Computed values

Y2O3 (space group No. 191)
functional: GGA-PBEsol
static dielectric constant: 11.1
experiment: Y2O3 (cubic, Ia-3): static permittivity = 15

InFe3O6 (space group No. 146), +1% biaxial strain parallel to (0001)
functional: GGA-PBEsol
average volume per atom: 10.6 Å3/atom

Pb3SnO4 (space group I4mm)
functional: SevenNet-l3i5 (machine-learned potential)
remark: doubtful: it includes the strain energy of another functional's geometry
energy relative to the ordered P4mm structure: -18.68 meV per atom

In5P4As (space group No. 119), -0.75% biaxial strain parallel to (001)
functional: GGA-PBE
elastic strain energy: 0.803 meV per atom
⟨σ_∥⟩ (tension positive): -0.622 GPa

HgTe (space group F-43m)
functional: GGA-PBE
remark: without LO-TO splitting
top zone-centre optical mode: 97 cm-1
experiment: HgTe (zinc blende, F-43m): highest zone-centre phonon = 116 cm⁻¹ (film, 1.5 K, resonant Raman scattering)

TiNbAl6 (space group C2/m)
functional: DFT-LDA
average volume per atom: 15.3 Å3/atom

NaLaTi2O6 (space group No. 38)
functional: rSCAN
remark: doubtful
directionally averaged hole effective mass (harmonic mean): 1.240 m₀

Ge2P2Te, two-dimensional structure
functional: r2SCAN meta-GGA
theoretical band gap E_g: 0.00 eV

SnSi7 (space group No. 38), +2% biaxial strain parallel to (001), zero out-of-plane strain
functional: PBEsol0
theoretical smallest valence-to-conduction band gap at the same k-point: 1.637 eV

thortveitite-type Mg2As2O7
functional: GGA-PBEsol
Mg-site bond length averaged over the 6 nearest neighbours: 2.106 angstrom

bct Sn (space group No. 139)
functional: r2SCAN meta-GGA
bulk modulus: 51 GPa
experiment: bulk modulus = 56.65 GPa (body-centered tetragonal, high-pressure phase, extrapolated to zero pressure, diamond anvil XRD)

Ti3TaSi3Ge (space group Pm)
functional: GGA-PBE
E_f: -0.62 eV per atom